Dy2W3O12 (C2/c): theory against experiment

Volume. Calculations give 13.41 Å³/atom with DFT-r2SCAN. In the lab it is 13.48 Å³/atom (diffraction).

Density. Calculations give 7.78 g/cm³ with DFT-r2SCAN. Measurements give 7690 kg/m³, or 7.69 g/cm³.

Formation energy. Calculations give -2.882 eV/atom with DFT-r2SCAN. In the lab it is -4636 kJ/mol, or -2.826 eV/atom (formation enthalpy, 298 K).